Simulation summary

## Ga₄Ir₄Sr₃ (space group I4̄2m), point defect Sn_Ga, 1 in 12
optB88-vdW results
remark: doubtful: it includes the strain energy of another functional's geometry
substitution energy: 0.60 eV

## Hg₂Se₃Te₂Zn₃ (space group Cm), point defect Fe_Zn (site 1 of 3), 1 in 9
r²SCAN+rVV10 results
remark: doubtful: it includes the strain energy of another functional's geometry
substitution energy: 1.27 eV

## CaRuCuSi2 (space group I-4m2), (100) surface, 9.9 Å film
HSE03 results
calculated band gap: 0.00 eV

## Br₅Pb₂Rb (space group Fmmm), point defect Bi_Pb, 1 in 8
HSE06 hybrid DFT results
calculated widest gap near the Fermi level: 2.882 eV
calculated gap between filled and empty levels: 0.000 eV
measured: undoped Br5Pb2Rb (I4/mcm): optical gap 3.42 eV (polarized optical absorption edge)

## Pt₃SSe₇V (space group Pm), neutral point defect Se_Pt (site 3 of 3), 24-atom cell
rVV10 results
density of states within about 0.4 eV of the Fermi level: 0.383 states/eV per atom
spin polarisation near the Fermi level: 37.13 %
net spin moment of the cell: 2.711 μB
largest spin moment on one atom: 1.366 μB

## Co₃FePd₂ (space group P3m1)
DFT (PBEsol) results
volume: 12.2 Å³ per atom

## Mo₃TaTi₂ (space group P4mm), (110) surface plane, 8.9 Å film
BEEF-vdW results
remark: doubtful: it includes the strain energy of another functional's geometry
surface energy: 2.34 J/m²

## MgS₃SeZn₃ (space group P3m1), (112̄0) surface plane, 3.9 Å film
r2SCAN meta-GGA results
electron affinity: 2.95 eV

## Ag₂Ca₃Zn (space group Cmmm), (100) surface plane, 5.1 Å film
DFT (PBEsol) results
density of states within about 0.2 eV of the Fermi level: 0.937 states/eV per atom

## Hf₂N₆ScZr₃ (space group C2/m)
DFT (PBEsol) results
elastic Debye temperature: 624.0 K

## HoH3O3 (space group P63/m), (0001) surface, 3.5 Å film
mTASK results
magnetic moment: 0.57 μB per atom

## Al₃As₂GaP₂ (space group P3m1)
HISS results
calculated band gap: 2.33 eV

## COTi₂ (space group I4₁/amd)
DFT (PBEsol) results
remark: without LO-TO splitting
highest zone-center phonon: 692 cm⁻¹

## ScV₂ (space group I4/mmm)
rev-vdW-DF2 results
remark: doubtful: it includes the strain energy of another functional's geometry
formation energy: 0.11 eV per atom

## Sc₆Se₈Zr (space group I4/mmm), neutral point defect Va_Se (5-fold site), 30-atom cell, from the pure elements
r2SCAN meta-GGA results
remark: doubtful
formation energy: 3.95 eV

## CaMgVO4F (space group C2/c), Sr substituting for Ca, 1 in 4
HSE06 hybrid DFT results
calculated widest gap near the Fermi level: 5.611 eV
calculated gap between filled and empty levels: 5.611 eV